Computed values

DFT (r2SCAN) run on Bi2O2Te (I4/mmm, No. 139) finished: volume = 20 Å³ per atom
PET-MAD-S 1.6 (machine-learned potential) run on Mg4Sn2S3Te3 (P3m1, No. 156) finished: volume = 24 Å³ per atom
r²SCAN+D3(BJ) run on SiBr4 (I-43m), at 0.5 GPa finished: volume = 36 Å³ per atom [experiment: SiBr4 (P21/c) at ambient pressure: volume 33.91 Å³/atom (147 K, diffraction)]
DFT (PBEsol) run on BaSr3O8 (Pmm2, No. 25) finished: volume = 18 Å³ per atom
DFT (PBEsol) run on Sc5TiZn6 (Immm, No. 71) finished: volume = 17 Å³ per atom
hybrid DFT (HSE06) run on Hf3Si2 (P4/mbm, No. 127) finished: volume = 18 Å³ per atom
DFT (r2SCAN) run on Cu2CrSnSe4 (I-42m, No. 121) finished: volume = 24 Å³ per atom
DFT (r2SCAN) run on CrFe2Ni5 (I4/mmm, No. 139), -1% equibiaxial strain in (001) (remark: doubtful: it relaxed to a cell whose proportions differ from the given one's by over 8%) finished: volume = 11 Å³ per atom
HSE06+D3(BJ) run on C18H8N4O2 (P21/c, No. 14) (remark: doubtful: the cell isn't fully relaxed) finished: volume = 10 Å³ per atom [experiment: volume 10.16 Å³/atom (296 K, diffraction)]
DFT (r2SCAN) run on Ta5Cr4 (I4/mmm, No. 139) finished: volume = 15 Å³ per atom
DFT (r2SCAN) run on Hg3Ag (Pmm2, No. 25) finished: volume = 22 Å³ per atom
DFT (r2SCAN) run on Ir5Ni (Amm2, No. 38), under 2 GPa finished: volume = 14 Å³ per atom
SCAN run on CsRbAgBi (Ama2, No. 40) finished: volume = 42 Å³ per atom
HSE12s run on Rh5Cu2 (Immm, No. 71), -1.2% [001] uniaxial strain finished: volume = 13 Å³ per atom
hybrid DFT (HSE06) run on MgCdZn4S6 (Cm, No. 8) finished: volume = 21 Å³ per atom
PET-OMat-S (machine-learned potential) run on ZnPb4Te2Se3 (Cm) finished: volume = 31 Å³ per atom